[r2SCAN+D3(BJ)] Zn6As3BrCl2 (P31m): computed band-gap energy = 0.00 eV
[DFT-PBEsol] Ge3Si (P3m1), +0.75% biaxial strain in the (0001) plane (remark: without LO-TO splitting): highest optical phonon frequency at Γ = 390 cm⁻¹
[DFT-PBEsol] tetragonal MnNb2O6 (manganese niobate) (No. 136): net magnetization = 0.56 μB per atom
[HSEsol] Ba2CaOsO6 (Fm-3m), at 12 GPa: largest local spin magnetic moment μ_spin = 1.447 Bohr magnetons
[DFT-PBEsol] hexagonal Ni3Pd (No. 187): net magnetization = 0.62 μB per atom; vs experiment: Ni0.75Pd0.25 (alloy, Fm-3m): saturation moment per atom 0.59 μB
[DFT-PBEsol] tetragonal GeSiO4 (No. 109), +2.25% uniaxial strain along [001], other dimensions held: mean NN distance = 1.810 angstrom, distance from oxygen to the closest atom in its first coordination shell = 1.788 angstrom, longest O bond length in the first coordination shell = 1.907 angstrom
[DFT-PBE] VWSi4 (Cmmm), +1% uniaxial strain along [100]: computed band-gap energy = 0.00 eV
[PBE+D3(BJ)] paraelectric lead bismuth niobate: lattice parameter a = 3.925 angstrom, c lattice constant = 24.68 angstrom, mass per unit volume = 8.344 g/cc, mean NN distance = 2.113 angstrom; vs experiment: a = 3.887, c = 25.53 Å (diffraction)
[revPBE] rhombohedral antimony, +3.6% biaxial strain in the (0001) plane, other dimensions held (remark: doubtful): density of electronic states g(E) within roughly 0.2 eV on either side of the Fermi level = 0.059 states/eV per atom
[LAK] orthorhombic AuAlHf2O6 (No. 25), at 5 GPa: computed band-gap energy = 1.17 eV
[DFT-PBEsol] TaPbSe2S2, free-standing 2D crystal: density of electronic states g(E) within roughly 0.2 eV on either side of the Fermi level = 0.424 states/eV per atom
[DFT-r2SCAN] cubic cesium germanium iodide (remark: without LO-TO splitting): highest optical phonon frequency at Γ = 69 cm⁻¹
[AM05] trigonal Hf2VNb3N6 (No. 156) (remark: doubtful: it includes the strain energy of another functional's geometry): enthalpy of formation = -1.32 eV atom⁻¹
[Stillinger-Weber (force field)] orthorhombic ZnHgSSe (No. 25), +3% biaxial strain in the (001) plane, other dimensions held: energy relative to the unstrained structure = 19.90 meV/atom, avg. in-plane stress (+ = tension) = 4.223 GPa
[PBE+D3(BJ)] rhombohedral GaAl3O6 (No. 146): conduction-band effective mass = 0.38 m0
[DFT-PBEsol] orthorhombic BaSiO3 (barium metasilicate) (No. 38), -1% biaxial strain in the (001) plane: cell volume per atom = 13.0 Å³ per atom
[PET-OMAD-S (machine-learned potential)] HfTi3Si4 (Pm): cell volume per atom = 15.1 Å³ per atom
[HSE06@PBE] trigonal WMoS2Se2 (No. 156), +2.4% biaxial strain in the (0001) plane: computed direct gap Eg,dir = 1.842 eV; vs experiment: WMoS2Se2 (alloy, P63/mmc): optical gap 1.74 eV (nanostructure, UV-Vis absorbance)
[DFT-PBEsol] tetragonal KBiF6 (potassium hexafluorobismuthate) (No. 132), at 4 GPa: computed direct gap Eg,dir = 3.022 eV
[GW (G0W0@PBE)] tetragonal CsRbF2 (No. 123): computed direct gap Eg,dir = 8.464 eV
[DFT-PBE] orthorhombic Ti2SiGe (No. 47), -3% biaxial strain in the (001) plane: lattice parameter a = 3.552 angstrom, unit-cell parameter b = 3.674 angstrom, c lattice constant = 4.636 angstrom, mass per unit volume = 5.392 g/cc, mean NN distance = 2.555 angstrom, distance from silicon to the closest atom in its first coordination shell = 2.555 angstrom
[WC] rock salt silver fluoride (remark: doubtful): density of electronic states g(E) within roughly 0.2 eV on either side of the Fermi level = 0.192 states/eV per atom
[PBE+U] tetragonal RbGdNb2O7 (No. 123): enthalpy of formation = -3.12 eV atom⁻¹
[DFT-PBE] tetragonal Ba2TiTaO6 (No. 123), -1% biaxial strain in the (001) plane: lattice strain Δd/d0 of the (001) planes = 0.706 %
[WC] hexagonal GeZrN2 (No. 187) (remark: doubtful): density of electronic states g(E) within roughly 0.2 eV on either side of the Fermi level = 0.275 states/eV per atom
[DFT-r2SCAN] rhombohedral HfTaC2 (No. 166): mass per unit volume = 13.59 g/cc, mean NN distance = 2.258 angstrom, lattice parameter a = 3.208 angstrom, c lattice constant = 15.78 angstrom, Ta-site bond length averaged over the 6 nearest neighbours = 2.245 angstrom; vs experiment: Ta0.5Hf0.5C (alloy, rock salt, Fm-3m): density 13.6 g/cm³ (X-ray diffraction)
[DFT-PBE] rock-salt NaCl (Fm-3m), on the lattice of AgCl (remark: without LO-TO splitting): highest optical phonon frequency at Γ = 172 cm⁻¹; vs experiment: NaCl (Fm-3m): highest zone-centre phonon 164 cm⁻¹ (film, far-infrared transmission)
[DFT-PBE] monoclinic ZrPdCo2Si4 (No. 6), at 8 GPa: cell volume per atom = 13.4 Å³ per atom
[rev-vdW-DF2] orthorhombic AlPS4 (aluminum thiophosphate) (No. 23), +1.6% biaxial strain in the (001) plane (remark: without LO-TO splitting): highest optical phonon frequency at Γ = 556 cm⁻¹
[MACE-MPA-0 (machine-learned potential)] cubic SrCaHf2O6 (No. 225): longitudinal wave speed cL in a polycrystal = 6.523 km s⁻¹, transverse wave speed cT in a polycrystalline solid = 3.700 km s⁻¹, elastic-constant Debye temperature TD = 508.2 K
[WC] tetragonal TiO2 (titanium dioxide) (No. 137): conduction-band effective mass = 0.72 m0; vs experiment: TiO2 (anatase, I41/amd): electron mass 1 m_e (smallest effective mass, slightly oxygen-deficient)
[DFT-PBEsol] Sc5InN6 (P2/m): conduction-band effective mass = 0.25 m0